Computed values

DFT-LDA predicts that Ag5In4Sn intermetallic (Cm, monoclinic) has a theoretical band gap of 0.00 eV.

PET-OMat-S (machine-learned potential) gives InGa2Sb3 (indium gallium antimonide) (I-4m2, tetragonal) (remark: without LO-TO splitting) a highest zone-center phonon frequency of 200 cm⁻¹.

HSE06@PBE gives B2NP (Pmm2, orthorhombic) (pressurized to 0.5 GPa) a theoretical band gap of 1.98 eV.

In experiments on unstrained CrPS4 (C2/m), the optical gap is 1.4 eV (optical absorption edge). r2SCAN meta-GGA gives CrPS4 (C2/m, monoclinic) (biaxial ε_∥ = -2.25%, (001) plane) a theoretical band gap of 1.08 eV.

DFT (PBEsol) predicts that an atomically thin sheet of TaWTe4 (tantalum tungsten telluride) has a formation energy of -0.16 eV per atom.

r2SCAN+rVV10 predicts that Mn2STe (Pm, monoclinic) (uniaxial strain ∥ [100]: +1.5%) (remark: doubtful) has a hole mass (harmonic mean over directions) of 0.698 m_e.

optB88-vdW predicts that Hf2TiS6 (hafnium titanium sulfide) (P-3m1, trigonal) (biaxial ε_∥ = +1.6%, (0001) plane) has a hole mass (harmonic mean over directions) of 0.621 m_e.

LAK gives L11 NiCu (remark: doubtful) a density of states within about 0.2 eV of the Fermi level of 0.841 states/eV per atom.

DFT (PBE) predicts that ScSn3Ge4 (scandium tin germanide) (Pm-3m, cubic) has a formation energy of 0.04 eV per atom.

DFT (PBE) gives rocksalt InN (remark: doubtful: it includes the strain energy of another functional's geometry) an energy relative to the wurtzite structure of 216.3 meV/atom.

PBEsol+D3(BJ) gives In2Ga2AsSb3 (Pmm2, orthorhombic) a theoretical band gap of 0.00 eV.

DFT (PBEsol) gives 4H-SrMnO3 (P63/mmc, hexagonal) (uniaxial strain ∥ [1-100]: +0.8%) (remark: not the ground state) a mean transverse strain of -0.194 %.

HSE06@PBE gives CdAl2Se2Te2 (C2, monoclinic) (+3% equibiaxial strain in (001), other strain components zero) a theoretical band gap of 2.23 eV.

PET-MAD-S 1.6 (machine-learned potential) predicts that Cs2SnPbI6 (cesium tin lead iodide) (P4/mmm, tetragonal) has a formation energy of -1.26 eV per atom.

DFT (PBEsol) predicts that PtSb2 (platinum antimonide) (P31m, trigonal) (in the unit cell of PtBi2) has a density of states within about 0.4 eV of the Fermi level of 0.434 states/eV per atom.

GLLB-SC gives MoSeTe (P-3m1) (+2.4% biaxial strain in the (0001) plane) a mean electron effective mass of 0.79 electron masses.

MACE-MPA-0 (machine-learned potential) predicts that ScTaN2 (scandium tantalum nitride) (P63/mmc, hexagonal) ([11-20]–[0001] shear strain: +2.25%) has an energy relative to the unstrained cell of 3.198 meV/atom and a shear stress of 4.199 GPa.

CHGNet 0.3.0 (machine-learned potential) gives calcite-type FeBO3 (R-3c, rhombohedral) (remark: not the ground state; without LO-TO splitting) a highest zone-center phonon frequency of 1042 cm⁻¹.

As measured, MnPt3 (Pm-3m) has a net moment of 1.01 μB/atom (give or take 0.08, on a bulk sample). AM05 predicts that Cu3Au-type MnPt3 has a net magnetic moment of 1.06 μB per atom.

PET-OMat-S (machine-learned potential) gives Ni4GeSi3 (R3) (+2.4% biaxial strain in the (0001) plane, other dimensions held) an energy relative to the unstrained cell of 14.18 meV/atom and a mean in-plane stress, positive in tension of 7.453 GPa.

PET-OMat-S+D3(BJ) (machine-learned potential) predicts that HfO2 (P42/nmc) has an energy relative to the fluorite structure of -27.26 meV/atom.

DFT-LDA gives ZrSiC2 (P-6m2, hexagonal) an elastic constant C33 of 216.5 GPa and an elastic constant C44 of 76.19 GPa.

MACE-MPA-0 (machine-learned potential) predicts that AgCuAl4 intermetallic (I422, tetragonal) has a bulk modulus of 93 GPa.

r2SCAN meta-GGA predicts that ZrNb3O8 (Cmmm) has a density of states within about 0.4 eV of the Fermi level of 0.464 states/eV per atom.